DFT results

## NbW (Fd-3m)
rSCAN results
density of states within about 0.2 eV of the Fermi level: 0.642 states/eV per atom
mean Fermi velocity: 7.381 10⁵ m/s

## monoclinic H$_2$KN (P2$_1$/m)
r2SCAN meta-GGA results
static dielectric constant: 11.4

## trigonal CaMg$_5$P$_4$ (P$\bar{3}$m1)
DFT (PBEsol) results
hole mass (harmonic mean over directions): 0.308 m_e
shear modulus (Hill average): 35.72 GPa
Young's modulus (Hill average): 89.96 GPa
elastic constant C11: 117.8 GPa
elastic constant C12: 50.49 GPa

## orthorhombic PRbSe$_3$ (Immm)
r2SCAN meta-GGA results
volume: 31.8 Å³/atom
experiment: PRbSe3 (P3121): volume 29.22 Å³/atom (100 K, diffraction)

## Sr2Sn4Te5S (C2/m)
r2SCAN meta-GGA results
electron effective mass: 0.16 m_e

## monoclinic Se$_3$Tl$_2$ (C2/c)
r2SCAN meta-GGA results
density: 7.383 g/cm³
mean distance to the nearest neighbour: 2.710 Å
lattice constant a: 6.905 Å
lattice constant b: 12.63 Å
lattice constant c: 6.959 Å
β of the conventional cell: 106.8 °

## orthorhombic AsP$_2$Sc$_4$Te (Cmmm)
PET-OMat-S (machine-learned potential) results
shear modulus (Hill average): 53.49 GPa
Young's modulus (Hill average): 132.5 GPa
Poisson's ratio (Hill average): 0.239
longitudinal speed of sound in a polycrystal: 5.944 km/s
transverse speed of sound in a polycrystal: 3.482 km/s
elastic Debye temperature: 417.2 K

## tetragonal ordered In$_{0.2}$Al$_{0.8}$P (I$\bar{4}$)
HISS+SOC results
calculated smallest direct gap: 3.125 eV

## tetragonal SZr (I4$_1$md)
GFN1-xTB (tight binding) results
volume: 19.9 Å³/atom
experiment: SZr (P4/nmm): volume 19.88 Å³/atom (diffraction)

## tetragonal Ba$_2$O$_4$Y (I4/mmm)
r2SCAN meta-GGA results
remark: doubtful: two programs disagree under PBEsol
density of states within about 0.2 eV of the Fermi level: 1.286 states/eV per atom

## orthorhombic Fe$_3$Ge$_3$HfRu$_3$Ti$_2$ (Imm2)
DFT (PBEsol) results
shear modulus (Hill average): 113.3 GPa
Young's modulus (Hill average): 292.6 GPa
highest zone-centre vibration of the computed cell: 302.0 cm⁻¹
energy of mixing from TiRuFeGe and HfRuFeGe in the F-43m structure: 7.021 meV/atom
Poisson's ratio (Hill average): 0.291
longitudinal speed of sound in a polycrystal: 6.159 km/s

## monoclinic AsGaNa (C2/m), at 3 gigapascals
r2SCAN meta-GGA results
lowest optical phonon at the zone centre (negative if imaginary): 85.05 cm⁻¹

## monoclinic ordered Si$_{0.5}$Sn$_{0.25}$Ge$_{0.25}$ (Cc), under uniaxial strain of -2% in the [001] direction
DFT-LDA results
volume: 22.7 Å³/atom

## Ba3Al2Zn (P4/mmm)
HSE06 hybrid DFT results
bulk modulus: 22 GPa

## orthorhombic Al$_2$MgTi$_5$ (Cmmm)
PBEsol+DMFT results
largest lasting moment of a d shell in the paramagnet: 0.328 μB
largest instantaneous moment of a d shell: 1.705 μB
mass enhancement of the quasiparticles: 1.329

## orthorhombic ordered In$_{0.5}$Al$_{0.5}$As$_{0.5}$P$_{0.5}$ (P222$_1$)
r2SCAN meta-GGA results
formation energy: -0.52 eV/atom

## orthorhombic Ag$_3$Al$_2$InY$_6$ (Immm)
HSE06 hybrid DFT results
density of states within about 0.4 eV of the Fermi level: 0.491 states/eV per atom

## hexagonal BrF$_2$Na (P6$_3$/mmc)
PET-MAD-S 1.6+D3(BJ) (machine-learned potential) results
lowest optical phonon at the zone centre (negative if imaginary): -46.89 cm⁻¹

## orthorhombic Ag$_2$Ta (Cmcm)
DFT (PBEsol) results
transverse speed of sound in a polycrystal: 1.943 km/s
elastic Debye temperature: 254.3 K

## SrRhZnAl2 (I4mm)
r2SCAN-L results
density of states within about 0.2 eV of the Fermi level: 0.539 states/eV per atom

## cubic FeSi (Pm$\bar{3}$m)
HSE06 hybrid DFT results
remark: doubtful: it includes the strain energy of another functional's geometry
formation energy: 0.01 eV/atom
experiment: FeSi (P213): formation enthalpy -78.9 kJ/mol (298 K)

## post-perovskite CaO$_3$Ru
PET-OMAD-S (machine-learned potential) results
remark: without LO-TO splitting
highest zone-center phonon: 664 cm-1

## ZnSeSC2O6F6 (R3)
HSE06+D3(BJ) results
bulk modulus: 13 GPa

## matlockite-type BaClF
vdW-DF-cx results
remark: without LO-TO splitting
highest zone-center phonon: 296 cm-1